With PBEsol, we obtain for Bi2O2Se in #139 an atomic volume of 18.2 Å³/atom. As measured, it has a volume of 18.49 Å³/atom (diffraction). With r²SCAN, we obtain for double perovskite LiLa2NbO6 (-0.5% biaxial strain parallel to (001)) an atomic volume of 12.8 Å³/atom. With PBEsol+D3, we obtain for Hg3Zn4Te7 in #119 an atomic volume of 30.5 Å³/atom. Calculations on MgCuTe2 in #38 with PBEsol yield an atomic volume of 23.6 Å³/atom. With r²SCAN, we obtain for AgCuF6 in R-3 (remark: doubtful) an atomic volume of 12.5 Å³/atom. Calculations on GaAl3N4 in #121 with PBEsol yield an atomic volume of 10.7 Å³/atom. Calculations on Li2BaSrSb2 in #115 with LDA yield an atomic volume of 33.7 Å³/atom. With PBEsol, we obtain for CaLa2Ga3 in P4/mmm (+2.4% uniaxial strain along [001]) an atomic volume of 24.9 Å³/atom. Calculations on NaPtPO4 in #140 with MACE-MPA-0+D3(BJ) (machine-learned potential) yield an atomic volume of 14.4 Å³/atom. Calculations on KGaSi in #187 with PBEsol yield an atomic volume of 26.6 Å³/atom. With r²SCAN, we obtain for CoNi2Ga3 in #123 (at a pressure of 2 GPa) an atomic volume of 11.7 Å³/atom. Calculations on AlB2-type YSi2 with PBEsol yield an atomic volume of 18.6 Å³/atom. In experiments on YSi2 (P6/mmm), the volume is 17.71 Å³/atom (diffraction).